First-principles data

1. ruthenium metal (Ru), (0001)-plane biaxial strain: +2.25%, cell clamped out of plane: DFT-r2SCAN (remark: without LO-TO splitting) maximum zone-center phonon frequency (no LO-TO splitting) 245 cm⁻¹
2. spinel magnesium indium oxide (#227): DFT-PBEsol minimum optical phonon frequency ω_min at the Γ point (imaginary modes negative) 82.68 cm⁻¹, orientationally averaged electronic relative permittivity εr,∞ 3.995, direction-averaged n(0) 1.999, double refraction (ne − no) 0.000
3. stannic oxide (SnO₂) (#154): PBEsol+D3 formation energy -1.27 eV/atom [measured: SnO2 (rutile, P42/mnm): formation enthalpy = -2.006 eV/atom]
4. WMoO6 (P4cc), at 2.5 GPa: DFT-PBEsol calculated minimum direct band gap 0.881 eV
5. ordered Mg₀.₂₅Zn₀.₇₅Se (#156), (0001)-plane biaxial strain: +4.5%, cell clamped out of plane: DFT-HSE06 calculated band-gap energy 2.03 eV
6. InGa₂SbAs₂ (#156): MACE-MPA-0 (machine-learned potential) (remark: without LO-TO splitting) maximum zone-center phonon frequency (no LO-TO splitting) 230 cm⁻¹
7. wurtzite gallium(III) phosphide (#186): DFT-PBE hole effective mass (harmonic mean over directions) 0.242 m_0 [measured: GaP (sphalerite, F-43m): hole mass = 0.67 m_e]
8. GaAl₅PAs₅ (#156): DFT-PBE formation energy -0.21 eV/atom
9. 15R-zinc(II) sulfide, +1.12% shear deformation between [1-100] and [0001]: DFT-PBEsol calculated band-gap energy 2.10 eV [measured: unstrained ZnS (phase not stated): band gap = 3.6 eV (300 K)]
10. MgZnO2 (P-4m2): HSE06@PBE calculated minimum direct band gap 3.592 eV [measured: MgZnO2 (alloy, P63mc): band gap = 4.5 eV (film)]
11. CuFeSeTe (#25): DFT-PBE (remark: doubtful: it includes the strain energy of another functional's geometry) formation energy -0.08 eV/atom
12. Ni-Au-Ag-Sn compound NiAu₂AgSn₄ (#10): DFT-r2SCAN density of electronic states g(E) within roughly 0.2 eV on either side of the Fermi level 0.337 states/eV per atom
13. InAlAsSb (#46), ordered, space group Ima2: DFT-PBEsol formation energy -0.17 eV/atom
14. hafnium zirconium titanium selenide HfZr₂TiSe₈ (#115): DFT-r2SCAN calculated minimum direct band gap 0.365 eV
15. ordered NbAs₀.₅P₀.₅ (#1): PET-MAD-S 1.6 (machine-learned potential) S-wave velocity of the polycrystalline material 3.597 km/s, θD from the mean sound velocity 465.1 K
16. molybdenum rhenium sulfide Mo₃ReS₈ (#187): PBE+D3(BJ) average volume per atom 17.2 Å³ per atom